{"formula": "Cs2CuSbCl6", "sg": "Fm-3m", "xc": "r2SCAN+rVV10", "volume [Å³/atom]": 27.4}
{"formula": "Cs5PtTe", "sg": "R3m", "xc": "rev-vdW-DF2", "volume [Å³/atom]": 57.4}
{"formula": "AuBiCa", "sg": "P4/nmm, tetragonal", "xc": "r2SCAN+rVV10", "volume [Å³/atom]": 26.6, "observed": "AuBiCa (F-43m): volume = 26.80 Å³/atom (diffraction)"}
{"formula": "Al2Ba3Ge2", "sg": "Immm, orthorhombic", "xc": "r2SCAN+rVV10", "volume [Å³/atom]": 31.6}
{"formula": "CuScSn", "sg": "Pnma, orthorhombic", "xc": "GGA-PBEsol", "volume [Å³/atom]": 18.5}
{"formula": "B6Ba2MgO12", "sg": "R-3, rhombohedral", "xc": "r²SCAN", "volume [Å³/atom]": 11.4, "observed": "volume = 11.57 Å³/atom (293 K, diffraction)"}
{"formula": "SSeTa", "sg": "P3m1, trigonal", "xc": "rev-vdW-DF2", "volume [Å³/atom]": 20.7}
{"formula": "AgBr4CuZn", "sg": "I-4, tetragonal", "xc": "r²SCAN", "volume [Å³/atom]": 27.6}